With DFT (LDA), we obtain for ordered Mg0.8Zn0.2S (R3m, no. 160) (uniaxial strain ∥ [11-20]: -0.75%) an electron effective mass m* of 0.23 m_0.

Calculations on AgCu3 (Pmm2, no. 25) with DFT-PBEsol yield an elastic Debye temperature θD of 308.7 K.

Calculations on Cu3PS4 (P-43m) with DFT-r2SCAN yield a volume per atom of 17.1 A^3/atom. In the lab, Cu3PS4 (Pmn21) shows a volume of 17.52 Å³/atom (diffraction).

Calculations on ordered Mg0.5Hg0.5O (Pmmn, no. 59) with SevenNet-l3i5 (machine-learned potential) yield a volume per atom of 12.8 A^3/atom.

Calculations on Cd2AuZn3 (R-3m) with DFT-r2SCAN yield a unit cell dimension a of 5.317 Å, a lattice constant c of 12.59 Å, a density of 9.987 g/cc, an avg. NN distance rNN of 2.749 Å, a smallest first-neighbour distance of cadmium of 3.046 Å and a longest Cd bond length in the first coordination shell of 3.249 Å.

With MACE-MPA-0 (machine-learned potential), we obtain for Ga3Ir5 (Cmmm, no. 65) a volume per atom of 14.4 A^3/atom.

Calculations on Sn2PbZnO6 (R3, no. 146) with DFT-r2SCAN yield a volume per atom of 12.6 A^3/atom.

With DFT-HSE06, we obtain for CdCrSi4O10 (P4/ncc) a lowest zone-center optical phonon frequency (negative if imaginary) of 42.52 cm^-1.